DFT results

Crystal  Symmetry  Case  Theory  Remark  Calculated band gap [eV]  measured
ordered Cd0.5Zn0.5Se0.5Te0.5  R3m, rhombohedral  -  HSE06  -  1.68  -
VZrS2Se2  -  sheet  WC  -  0.00  -
Sn3MoSe8  Pmm2, orthorhombic  -  HSE06  -  0.00  -
CoIr2Si6  P-3m1  on the lattice of CoNi2Si6  rSCAN  -  0.00  -
ordered Mg0.5Zn0.5O  R-3m, rhombohedral  -  GW (G0W0@PBE)  -  4.19  Mg0.5Zn0.5O (alloy): band gap 4.5 eV (film)
Be2Cd3S4Te  I-4m2  -  HSE06  -  1.35  -
ordered Mg0.25Hg0.5Zn0.25S  Pmm2, orthorhombic  -  PBEsol  -  0.59  -
NbMo2N3  P-3m1, trigonal  -  SCAN  -  0.00  -
spinel Sn3N4  -  -  HSE06@PBE  -  1.20  band gap 1.55 eV (γ, spinel)
SbB2N3  Cmcm, orthorhombic  -  TPSS  -  0.00  -
ordered RuNiSi0.5Ge1.5  Pm, monoclinic  -  r2SCAN  -  0.00  -
double perovskite Cs2AgAsCl6  -  -  LAK  -  1.75  -
Cd4Zn2SSe5  P3m1  -1% biaxial strain in the (0001) plane  HSE06@PBE  -  1.47  -
InTe  P63/mmc  on the lattice of InSe  MS2  doubtful: so small a gap may close between the k-points  0.09  unstrained InTe (I4/mcm): band gap 0.22 eV (polycrystal, optical absorption)
ordered Ge0.5Sn0.5O2  P2_1/c, monoclinic  (001) plane strained biaxially by +1.6%, remaining dimensions unchanged  PBE  -  0.50  -
PbZrO3  Pm-3m, cubic  pressurized to 5 GPa  r2SCAN  -  2.89  -
WTa3Se4Te4  P3m1  +1.5% uniaxial strain along [0001], other dimensions held  LDA  -  0.00  -
MoPAs  Cmc21  +3.6% uniaxial strain along [100]  LDA  -  0.00  -
ScCrB4  Pmmm, orthorhombic  -  optB88-vdW  -  0.00  -
ordered Sn0.5Si0.5O2  C2/m, monoclinic  -  PW91  -  2.74  -
ordered Cd0.5Zn0.5S  P3m1, trigonal  -  GW (G0W0@LDA)  -  2.51  -
ordered Ga0.75Al0.25P0.75As0.25  Amm2, orthorhombic  +2.4% axial strain along [100] at fixed cross-section  PBE  -  1.03  -
RbY2CuS4  Cmcm  -  r2SCANh  -  1.80  -
Pb3ZrHf2O9  Pmm2, orthorhombic  lattice fixed to that of Pb3ZrTi2O9  HSEsol  -  3.07  -